First-principles data

formula  symmetry  system  theory  remark  result  experiment
TaWS4  #59  neutral S monovacancy (VS) (next to 2 Ta and 1 W), 24-atom simulation cell, with respect to the elemental phases  optB88-vdW  -  energy of formation 3.42 eV  -
RhAl4Ge  #141  (110) face, 8.4 Å thick  SCAN+rVV10  -  N(E) within ~0.2 eV of E_F 0.292 states/eV per atom  -
Au5Zn2Al2  #12  (001) face, 10.4 Å thick  HSE06  -  vacuum work function 4.47 eV  -
V12AlSn3  #202  -  optB88-vdW  -  N(E) within ~0.4 eV of E_F 1.322 states/eV per atom  -
In5Sn  R32  -  SevenNet-l3i5 (machine-learned potential)  doubtful: it relaxed to a cell whose proportions differ from the given one's by over 8%  atomic volume 27.7 Å³/atom  -
Au3In4Sb2  #71  (010) face, 7.0 Å thick  PBEsol  doubtful: the cell's symmetry or starting geometry may have kept it from a lower structure  specific surface energy 0.57 J m⁻²  -
TaPtTe5  Cmcm  neutral Te-on-Pt antisite, 42-atom cell  HSE06+D3(BJ)  doubtful  N(E) within ~0.4 eV of E_F 0.264 states/eV per atom  -
SrLaAuGe  F-43m  (110) surface, 7.9 Å film  r2SCAN  -  vacuum work function 3.03 eV  -
GdNiAl  #189  (10-10) face, 5.9 Å thick  HISS  doubtful: it includes the strain energy of another functional's geometry  specific surface energy 1.46 J m⁻²  -
rock-salt InAs  -  Ru substituting for In (RuIn), 1 of 16 replaced  HSE06  -  N(E) within ~0.4 eV of E_F 0.444 states/eV per atom  -
CsNaCd2Sb2  P-3m1  (11-20) surface, 9.7 Å film  r²SCAN-L  -  ionization potential (IP) 3.53 eV  -
HgZn2S3  #4  (110) face, 11.4 Å thick  LDA  doubtful: it includes the strain energy of another functional's geometry  specific surface energy 0.45 J m⁻²  -
NbMo3S8  -  neutral Mo monovacancy (VMo) (site 3 of 3) in a sheet, 36-site supercell  PBEsol  -  vacuum work function 5.86 eV  -
NbCu2  I4/mmm  (101) surface, 10.5 Å film  r²SCAN+SOC  -  N(E) within ~0.2 eV of E_F 0.620 states/eV per atom  -
tetragonal CsSrCl3  -  (100) face, 3.9 Å thick  HSE06  -  ionization potential (IP) 7.26 eV  -
Sr2Rh3Sb4  #69  (001) face, 19.9 Å thick  HSE06  -  vacuum work function 3.61 eV  -
InCuSnS3  #40  -  PBEsol  -  electron effective mass m* 0.32 m₀  -
μ-Ta6Fe7  -  (10-11) face, 8.2 Å thick  r2SCAN  -  mean distance to the closest neighbouring atom 2.564 angstrom; z_max − z_min of the slab's atomic positions 7.742 angstrom; shortest interatomic distance d_min 2.373 angstrom  -
RbAg3Se2  #12  (110) face, 8.3 Å thick  PBEsol  -  specific surface energy 0.34 J m⁻²  -
NbPdSi  #62  (010) face, 7.5 Å thick  HSE12s  doubtful: it includes the strain energy of another functional's geometry  specific surface energy 2.51 J m⁻²  -
tetragonal PbTiO3  #99  -  PBEsol  -  average ε_∞ 7.192; isotropically averaged refractive index n(λ → ∞) 2.682  electronic permittivity 7 (300 K), refractive index 2.668 (ceramic, at 633 nm, 300 K, ellipsometry)
SrW2O6  C2/m  -  PBEsol  -  bulk modulus B 110 GPa  -
Pt2Si3  #194  As substituting for Si (AsSi) (6-fold site), 1 of 24 replaced  PBEsol  -  N(E) within ~0.4 eV of E_F 0.313 states/eV per atom  -
CoPdNi2  #156  (11-20) face, 7.7 Å thick  PBEsol  -  vacuum work function 4.69 eV  -